With r²SCAN, we obtain for Ti3Si in Fm-3m a volume of 15.5 A^3/atom.
Calculations on Al2 As3 In1 in Cm (ordered variant in Cm) with HSE yield a volume of 24.6 A^3/atom.
With BEEF-vdW, we obtain for caesium arsenate (Cs$_{3}$AsO$_{4}$) in Imm2 a volume of 25.8 A^3/atom. As measured, Cs3AsO4 (Pnma) has a volume of 23.30 Å³/atom (diffraction).
With AM05, we obtain for Ag1 Pd1 Ti2 in Fm-3m a volume of 16.0 A^3/atom.
Calculations on Cl6 Cs1 Ni1 Rh1 in P-31m with MACE-MPA-0 (machine-learned potential) yield a volume of 30.5 A^3/atom.
Calculations on Nb2 Ta5 Ti1 in Imm2 with GGA-PBEsol yield a volume of 17.5 A^3/atom.
With MACE-MPA-0 (machine-learned potential), we obtain for α-caesium lead chloride (-2% equibiaxial strain in (001)) a volume of 36.9 A^3/atom. Measurements on unstrained CsPbCl3 (Pm-3m) find a volume of 35.22 Å³/atom (diffraction).
With HSE, we obtain for Al1 Ni12 P3 in P4/mmm (+1.6% equibiaxial strain in (100)) a volume of 10.5 A^3/atom.